Simulation summary

| Formula | Space group | Case | Method | Remark | Result | measured |
|---|---|---|---|---|---|---|
| ZnCdSe2 | P3m1, #156 | -3% uniaxial strain along [1-100], other dimensions held | PBE+SOC | - | theoretical smallest direct gap 0.836 eV | unstrained ZnCdSe2 (alloy, F-43m): band gap = 2.1 eV (experimental value quoted from Adachi's 2009 compilation) |
| TiZr2C | P63/mmc, #194 | - | SevenNet-0 (machine-learned potential) | without LO-TO splitting | top optical phonon 536 cm-1 | - |
| CuNi4La | P-6m2, #187 | +1% uniaxial strain along [0001] | CHGNet 0.3.0 (machine-learned potential) | - | volume 14.5 Å³/atom | - |
| YH3O3 | P63/m, #176 | on the lattice of PrH3O3 | PBE | - | theoretical smallest direct gap 3.490 eV | - |
| InSc2N3 | C2/m, #12 | -0.75% uniaxial strain along [001] | PBEsol | - | volume 11.6 Å³/atom | - |
| Pb3Ge5 | P3m1, #156 | - | RPBE | - | density of states within about 0.2 eV of the Fermi level 0.325 states/eV per atom | - |
| Zr2Se3S | - | nanosheet | LAK | - | electron affinity 5.13 eV | - |
| GaHg2AgY4 | R-3m, #166 | - | r2SCAN | - | volume 24.5 Å³/atom | - |
| cubic SrSnO3 | Pm-3m | at 16 GPa | r²SCAN+SOC | doubtful | hole mass (harmonic mean over directions) 0.960 m_e | - |
| CsI | Fm-3m | - | PBEsol | - | mean electronic relative permittivity 2.870; long-wavelength refractive index (mean over directions) 1.694; birefringence (extraordinary less ordinary index) 0.000 | CsI (Pm-3m): electronic permittivity = 3.02 (290 K), refractive index = 1.7 (rounded value) |
| Mg2Zn3O5 | Imm2 | -1% biaxial strain in the (001) plane | MACE-MPA-0 (machine-learned potential) | - | energy relative to the unstrained cell 0.880 meV/atom; mean in-plane stress, positive in tension -1.155 GPa | - |
| GaCuCd4O6 | P2/m, #10 | at 6 GPa | WC | - | density of states within about 0.4 eV of the Fermi level 0.170 states/eV per atom | - |
| BaSrZr2O6 | Fm-3m | - | PW91 | doubtful: it includes the strain energy of another functional's geometry | energy of formation -3.52 eV/atom | - |
| WPbSe4 | I41/a, #88 | - | PBEsol | - | bulk modulus 36 GPa | - |
| W2S3Te | Pmn21 | - | LDA | - | hole mass (harmonic mean over directions) 1.520 m_e | - |
| Mg2Ag3Zn | R-3m | - | PBE | without LO-TO splitting | top optical phonon 288 cm-1 | - |
| CaCsI2Br | Pmmm, #47 | - | PBEsol | - | volume 40.9 Å³/atom | - |
| Lu2AsPO8 | I-4m2 | +1.6% biaxial strain in the (100) plane | PBEsol | doubtful | energy relative to the unstrained cell 6.528 meV/atom | - |
| WHf3CN3 | P4mm, #99 | - | LDA | doubtful | density of states within about 0.2 eV of the Fermi level 0.400 states/eV per atom | - |
| WNb2HfN4 | Pmm2, #25 | +1.5% biaxial strain in the (001) plane | PBEsol | - | longest distance from Nb to its first shell of neighbours 2.244 Å; strain normal to the (001) plane -0.906 % | - |
| Al4ZnPt | I422, #97 | -0.8% uniaxial strain along [001] | LDA | - | volume 15.5 Å³/atom | - |
| MgPd | Pm-3m, #221 | on the lattice of PdAl | PBE | - | density of states within about 0.2 eV of the Fermi level 0.435 states/eV per atom; mean Fermi velocity 7.836 10⁵ m/s | - |
| carbon | Fmmm, #69 | -1% uniaxial strain along [100] | rev-vdW-DF2 | - | lowest optical phonon at the zone centre (negative if imaginary) 854.7 cm⁻¹ | - |
| SnOS | P213, #198 | - | PBEsol | - | density 5.892 g/cm³ | SnOS (phase not stated): density = 5.31 g/cm³ (experimental, not X-ray) |